Calculated properties

formula & space group & case & expt. & method & remark & result \\
\hline
triclinic VNb$_2$ScB$_4$ & P1, no. 1 & P1 ordering, 50% unlike pairs & - & PBE & - & formation energy from the elements -0.68 eV per atom \\
orthorhombic AlNiTiCo & Pmmm, no. 47 & - & - & EAM (force field) & without LO-TO splitting & ω$_{max}$(Γ) 316 cm-1 \\
rhombohedral nickel bromide & R$\bar{3}$m, no. 166 & - & - & CHGNet 0.3.0+D3(BJ) (machine-learned potential) & without LO-TO splitting & ω$_{max}$(Γ) 156 cm-1 \\
BSCCO-2212 (Cu$_2$CaSr$_2$Bi$_2$O$_8$) & I4/mmm, no. 139 & P = 1.5 GPa & - & optB88-vdW & - & DOS near E$_F$ (about ±0.4 eV) 0.164 states/eV per atom \\
orthorhombic Au$_2$Rb$_2$I$_3$Cl$_3$ & Fmm2, no. 42 & - & - & PBE & - & V/N 37.8 Å^3/atom \\
rhombohedral GaInY$_2$O$_6$ & R3, no. 146 & P = 16 GPa & - & LDA & - & CBM effective mass 0.38 m_0 \\
hexagonal molybdenum phosphide & P$\bar{6}$m2, no. 187 & P = 10 GPa & MoP (P-6m2) at ambient pressure: volume 14.35 Å³/atom (diffraction) & PBEsol & - & V/N 13.6 Å^3/atom \\
trigonal AlGa$_3$P$_4$ & P3m1, no. 156 & - & - & PBE0@PBE & doubtful: the step to a band edge, which was taken from another method's bands, may not hold here & computed bandgap energy 2.84 eV \\